Simulation summary

Formula, Space group, System, Method, Remark, Magnetization M [Bohr magnetons per atom], measured
CoHf4Se8, C2/m, -, AM05, -, 0.1, -
CuMn3, Pmmn, -, mBEEF, doubtful, 0.8, -
IrMn7, Fm-3m, -, optB88-vdW, -, 0.2, -
AlFeO4, P2_1/c, on the lattice of RuAlO4, PBEsol, -, 0.5, -
AlFeRu2, Fm-3m, -1.6% biaxial strain in the (110) plane, r2SCAN, not the ground state, 0.8, -
Co3Ni4Pt3, P3m1, on the lattice of Fe3Co3Ni4, r2SCAN, -, 0.8, -
HfVSn2S8, P3m1, spins alternating (10-10) planes, HSE06+D3(BJ), -, 0.0, -
Al3Co3MoW, Pmm2, -, PBEsol, doubtful: it relaxed to a cell whose proportions differ from the given one's by over 8%, 0.1, -
quaternary Heusler CoMnRhSn, F-43m, -, SOGGA11, -, 1.3, "saturation moment per atom 1.208 μB (5 K, SQUID magnetometry)"
ErMoN2, R-3m, -, r2SCAN, not the ground state; doubtful: the cell isn't fully relaxed, 0.7, -
Co3CuNi4, Cm, "+3% biaxial strain in the (001) plane, other dimensions held", PBEsol, -, 0.9, -
VPt2SSe5, P3m1, -, r²SCAN+D3(BJ), -, 0.1, -